Crystal & Space group & System & Theory & Remark & Result & measured \\
\hline
PtAu$_{2}$Zn$_{3}$ & P4/mmm & in the unit cell of NiAu$_{2}$Zn$_{3}$ & WC & - & density of states within about 0.2 eV of the Fermi energy 0.313 states/eV per atom & - \\
ScSbNi2O6 & R3 & - & DFT (r2SCAN) & not the ground state & a 5.166 Å; unit-cell edge length c 14.04 Å; volumetric mass density 5.836 g cm⁻³; average nearest-neighbour interatomic distance 2.007 Å & a = 5.163, c = 14.008 Å (powder, 20 K, synchrotron X-ray diffraction) \\
ordered K$_{1.5}$Na$_{0.5}$MoO$_{4}$ & P-3m1 & - & DFT (r2SCAN) & - & atomic volume 16.9 A^3/atom & K1.5Na0.5MoO4 (C2/c): volume = 17.14 Å³/atom (290 K, diffraction) \\
Sc$_{2}$WC$_{2}$ & C2/c & - & DFT (r2SCAN) & - & density of states within about 0.2 eV of the Fermi energy 0.426 states/eV per atom & - \\
Ga3B2NAs4 & R3m & - & PET-MAD-S 1.6 (machine-learned potential) & - & lowest q = 0 optical phonon frequency ν$_{opt}$ (minus sign if imaginary) 58.31 cm⁻¹ & - \\
ordered Sb$_{2}$Te$_{2}$Se$_{0.5}$S$_{0.5}$ & P2/m & - & DFT (r2SCAN) & doubtful: it includes the strain energy of another functional's geometry & formation enthalpy -0.19 eV atom⁻¹ & - \\
ordered PdNiGe$_{0.5}$Si$_{0.5}$ & P4mm & - & WC & - & formation enthalpy -0.57 eV atom⁻¹ & - \\
SrCu2Te2 & I4/mmm & -1.2% uniaxial strain along [100] & HSE12s+SOC & - & calculated lowest direct band-gap energy E$_{dir}$ 1.189 eV; E$_{strained}$ − E$_{unstrained}$ 1.002 meV atom⁻¹; uniaxial stress (tension positive) -1.072 GPa & - \\
NaYO2 & P63/mmc & -1% uniaxial strain along [11-20] & DFT (r2SCAN) & - & lowest q = 0 optical phonon frequency ν$_{opt}$ (minus sign if imaginary) 35.96 cm⁻¹; mean electronic dielectric constant ε$_{∞}$ 3.333; zero-frequency electronic refractive index (directional average) 1.826 & - \\
ordered Cd$_{0.5}$Zn$_{0.5}$Se & Cm & - & hybrid DFT (HSE06) & - & calculated lowest direct band-gap energy E$_{dir}$ 1.785 eV & Cd0.5Zn0.5Se (alloy, F-43m): band gap = 2.1 eV (experimental value quoted from Adachi's 2009 compilation) \\
YPdAs & F-43m & - & DFT-PBEsol & - & elastic stiffness c44 45.95 GPa; VRH Poisson's ratio 0.333; polycrystalline longitudinal sound velocity 4.701 km s⁻¹; v$_{t}$ (polycrystal) 2.354 km s⁻¹; θ$_{D}$^el 286.1 K & - \\
Cd3Be2S4Se & R3m & - & hybrid DFT (HSE06) & - & formation enthalpy -0.77 eV atom⁻¹ & - \\
W$_{3}$TeSe$_{8}$ & R-3m & - & r²SCAN+SOC & - & density of states within about 0.4 eV of the Fermi energy 0.642 states/eV per atom & - \\
rock-salt strontium oxide & Fm-3m & [111] axis strained uniaxially by -0.8% & PET-MAD-S 1.6 (machine-learned potential) & - & atomic volume 17.2 A^3/atom & unstrained SrO (Fm-3m): volume = 17.01 Å³/atom (diffraction) \\
Sc$_{2}$InGa$_{3}$N$_{6}$ & P-3m1 & - & DFT (r2SCAN) & - & lowest q = 0 optical phonon frequency ν$_{opt}$ (minus sign if imaginary) 80.61 cm⁻¹; lattice thermal conductivity at 300 K, averaged over x, y and z 6.699 W/(m K); κ$_{L}$ (⊥ c, 300 K) 7.274 W/(m K); c-axis lattice thermal conductivity at 300 K 5.550 W/(m K); average κ$_{L}$ at 300 K (isotopically pure) 6.724 W/(m K) & - \\
ordered TiMoGe$_{0.5}$Si$_{0.5}$ & P4mm & - & DFT (r2SCAN) & - & density of states within about 0.2 eV of the Fermi energy 0.620 states/eV per atom; Drude ħω_p (rms average over x, y and z) 4.338 eV; Drude plasma frequency for light polarized in the basal plane 4.881 eV; intraband plasma frequency ω$_{p}$ (E ∥ c) 2.967 eV; directionally averaged resistivity–mean free path product 11.54 10⁻¹⁶ Ω m²; ρ$_{0λ}$ within the basal plane 9.520 10⁻¹⁶ Ω m² & - \\
SrPtZnSi2 & F222 & - & hybrid DFT (HSE06) & - & density of states within about 0.4 eV of the Fermi energy 0.282 states/eV per atom & - \\
MgSnP$_{2}$O$_{8}$ & C2/m & -1.5% biaxial strain parallel to (100) & DFT-PBEsol & - & lowest q = 0 optical phonon frequency ν$_{opt}$ (minus sign if imaginary) 151.5 cm⁻¹; mean electronic dielectric constant ε$_{∞}$ 3.112; zero-frequency electronic refractive index (directional average) 1.764 & - \\
titanium diselenide & P6$_{3}$mc & -1.6% biaxial strain parallel to (0001) & DFT (r2SCAN) & - & density of states within about 0.2 eV of the Fermi energy 0.278 states/eV per atom & - \\
Ti2TaVGe2 & P-4m2 & - & hybrid DFT (HSE06) & - & density of states within about 0.2 eV of the Fermi energy 0.455 states/eV per atom & - \\
CoCu$_{2}$In & P4/mmm & in the unit cell of PdCu$_{2}$In & HSEsol & - & net magnetization 0.49 μB/atom & - \\
V2Cu3Ir3 & P-6m2 & on the lattice of V2Ru3Ir3 & DFT (LDA) & - & density of states within about 0.2 eV of the Fermi energy 0.741 states/eV per atom & - \\
ZrRuSn & P-62m & in the unit cell of ZrRuAl & revTPSS & - & density of states within about 0.2 eV of the Fermi energy 0.586 states/eV per atom; near-E$_{F}$ spin polarization 13.47 %; maximum local spin moment 0.300 μ_B & - \\
SrLaAg$_{2}$Ge$_{2}$ & P-3m1 & - & r²SCAN+SOC & - & density of states within about 0.2 eV of the Fermi energy 0.557 states/eV per atom & - \\